PbSiC2 in I-42d by GGA-PBE -> elastic constant C33 236.9 GPa, elastic constant C44 143.9 GPa, Poisson's ratio (Hill average) 0.198, longitudinal speed of sound in a polycrystal 6.114 km/s, transverse speed of sound in a polycrystal 3.753 km/s, elastic Debye temperature 511.5 K
cubic copper(II) selenide in Fm-3m by GGA-PBEsol (remark: doubtful: it includes the strain energy of another functional's geometry) -> formation energy -0.1 eV/atom; vs experimental value: CuSe (α, P63/mmc): formation enthalpy = -0.2047 eV/atom (298 K)
columbite-type calcium metaniobate, (001) biaxial strain, ε = +1.5% by PET-MAD-S 1.6+D3(BJ) (machine-learned potential) -> energy relative to the unstrained cell 2.787 meV/atom, mean in-plane stress, positive in tension 2.290 GPa
wurtzite AlN in P63mc, +2.25% shear strain between [0001] and [1-100] by GGA-PBEsol (remark: without LO-TO splitting) -> highest zone-center phonon frequency 715 cm-1; vs experimental value: AlN (F-43m): highest zone-centre phonon = 646 cm⁻¹ (film, infrared spectroscopic ellipsometry)
trigonal Pt2S7SeSn2 in P3m1, (0001) biaxial strain, ε = -2.25% by PBE+D3(BJ) -> hole mass (harmonic mean over directions) 0.540 m_e, energy relative to the unstrained cell 11.96 meV/atom, mean in-plane stress, positive in tension -4.227 GPa
tetragonal Cd2Se3Zn in I-4m2, (001) biaxial strain, ε = -2% by GGA-PBE -> lattice constant a 4.174 Å, lattice constant c 18.73 Å, density 5.364 g/cm³, mean distance to the nearest neighbour 2.580 Å, shortest distance from Cd to its first shell of neighbours 2.660 Å, longest distance from Cd to its first shell of neighbours 2.665 Å
Mn3Cu3HgAl5 in P4mm by MACE-MPA-0 (machine-learned potential) -> bulk modulus 104 GPa
rhombohedral O3WZn in R-3c by r²SCAN -> density of states within about 0.2 eV of the Fermi level 0.446 states/eV per atom